Task: estimate the PET-OMAD-S (machine-learned potential) result for NaCl-type BrLi (under 15 GPa) (remark: without LO-TO splitting).
Answer: top optical phonon 329 cm⁻¹
In experiments on BrLi (Fm-3m), the highest zone-centre phonon is 171 cm⁻¹ (film, 295 K, far-infrared transmission minimum).

Task: estimate the LDA result for NbSiC2 [P-4m2] (remark: without LO-TO splitting).
Answer: top optical phonon 709 cm⁻¹

Q: What does PBEsol give for calcium oxide (CaO) (remark: without LO-TO splitting)?
A: The top optical phonon is 276 cm⁻¹.
As measured, it has a highest zone-centre phonon of 295 cm⁻¹ (infrared dielectric response).

Task: estimate the EAM (force field) result for purple plague (AuAl2) [Fm-3m] (+1.6% biaxial strain in the (110) plane, other dimensions held) (remark: without LO-TO splitting).
Answer: top optical phonon 186 cm⁻¹

Task: estimate the LDA result for rock-salt IRb [Fm$\bar{3}$m] (remark: without LO-TO splitting).
Answer: top optical phonon 86 cm⁻¹
Experimentally, IRb (Fm-3m) has a highest zone-centre phonon of 76 cm⁻¹ (film, far-infrared transmission).

Task: estimate the PBEsol result for tetragonal BaO$_2$ (remark: without LO-TO splitting).
Answer: top optical phonon 920 cm⁻¹
As measured, it has a highest zone-centre phonon of 843 cm⁻¹ (powder, Raman).

Q: What does PET-OMAD-S (machine-learned potential) give for ordered Sn$_{0.375}$Si$_{0.625}$ [P$\bar{4}$m2] (remark: without LO-TO splitting)?
A: The top optical phonon is 428 cm⁻¹.

Q: What does PET-OMAD-S (machine-learned potential) give for rock-salt NaF [Fm-3m] (remark: without LO-TO splitting)?
A: The top optical phonon is 236 cm⁻¹.
Experiment gives it a highest zone-centre phonon of 250.5 cm⁻¹.

Task: estimate the PET-OMat-S (machine-learned potential) result for the Cd-Pd compound CdPd [P$\bar{6}$m2] (remark: without LO-TO splitting).
Answer: top optical phonon 189 cm⁻¹

Task: estimate the PBEsol result for β-CSi (remark: without LO-TO splitting).
Answer: top optical phonon 788 cm⁻¹
As measured, CSi (F-43m) has a highest zone-centre phonon of 797.5 cm⁻¹ (3C (zinc blende), 292 K, FTIR reflectance).

Task: estimate the LDA result for rock-salt BZr [Fm$\bar{3}$m] (remark: without LO-TO splitting).
Answer: top optical phonon 450 cm⁻¹

Task: estimate the PBEsol result for ordered Mg$_{0.5}$Zn$_{0.5}$Se [P6$_3$mc] (remark: without LO-TO splitting).
Answer: top optical phonon 328 cm⁻¹

Task: estimate the MACE-MPA-0 (machine-learned potential) result for CNVW [P3m1] (remark: without LO-TO splitting).
Answer: top optical phonon 473 cm⁻¹

Q: What does PBEsol give for delafossite CuLaO$_2$ (remark: without LO-TO splitting)?
A: The top optical phonon is 654 cm⁻¹.
When it is measured, the highest zone-centre phonon is 652 cm⁻¹ (3-layer polytype, powder, Raman).

Task: estimate the PBEsol result for the Zr-Ag compound Zr$_2$Ag [I4/mmm] (ε$_{biax}$ = +1.5% in the (001) plane, all other strains zero) (remark: without LO-TO splitting).
Answer: top optical phonon 196 cm⁻¹

Q: What does PET-OMAD-S (machine-learned potential) give for hexagonal-diamond Ge [P63/mmc] (remark: without LO-TO splitting)?
A: The top optical phonon is 285 cm⁻¹.
In the lab, Ge (P63/mmc) shows a highest zone-centre phonon of 299 cm⁻¹ (4-layer polytype, powder, Raman).

Task: estimate the PET-OMAD-S (machine-learned potential) result for HfTiN2 [P-6m2] (on the lattice of HfZrN2) (remark: without LO-TO splitting).
Answer: top optical phonon 584 cm⁻¹

Task: estimate the PET-OMAD-S (machine-learned potential) result for C49 HfSi$_2$ (remark: without LO-TO splitting).
Answer: top optical phonon 438 cm⁻¹

Task: estimate the PBEsol result for ClNa$_3$O [Pm$\bar{3}$m] ((001) biaxial strain, ε = +1.5%) (remark: without LO-TO splitting).
Answer: top optical phonon 425 cm⁻¹

Q: What does PET-OMAD-S (machine-learned potential) give for In2ScN3 [P-3m1] (remark: without LO-TO splitting)?
A: The top optical phonon is 567 cm⁻¹.

Task: estimate the PBEsol result for AgCl$_6$Cs$_2$Sb double perovskite (remark: without LO-TO splitting).
Answer: top optical phonon 269 cm⁻¹
When AgCl6Cs2Sb (Fm-3m) is measured, the highest zone-centre phonon is 288 cm⁻¹ (powder, Raman).

Task: estimate the PBEsol result for Al$_2$O$_4$Zn spinel (remark: without LO-TO splitting).
Answer: top optical phonon 754 cm⁻¹
When Al2O4Zn (Fd-3m) is measured, the highest zone-centre phonon is 758 cm⁻¹ (single crystal, Raman).

Task: estimate the PET-OMAD-S (machine-learned potential) result for Cr3Si-type Nb$_3$Sb (remark: without LO-TO splitting).
Answer: top optical phonon 233 cm⁻¹
In the lab, it shows a highest zone-centre phonon of 264.6 cm⁻¹ (single crystal, 33 K, Raman scattering).

Q: What does PBEsol give for hcp Cd [P63/mmc] (remark: without LO-TO splitting)?
A: The top optical phonon is 93 cm⁻¹.